| crystal | space group | theory | E$_{f}$ [eV per atom] | measured |
|---|---|---|---|---|
| K$_{3}$Sr$_{2}$P | P$\bar{3}$m1 | r2SCAN meta-GGA | -0.50 | - |
| Cs$_{2}$LuGaO$_{4}$ | Cc | r2SCAN meta-GGA | -2.41 | - |
| ScTi$_{2}$Ru$_{3}$ | P4/mmm | DFT (PBEsol) | -0.69 | - |
| potassium metaniobate | Cc | r2SCAN meta-GGA | -2.72 | KNbO3 (orthorhombic perovskite, Amm2): formation enthalpy -1336 kJ/mol, or -2.769 eV/atom (powder, 298 K, oxide melt solution calorimetry with thermochemical cycle) |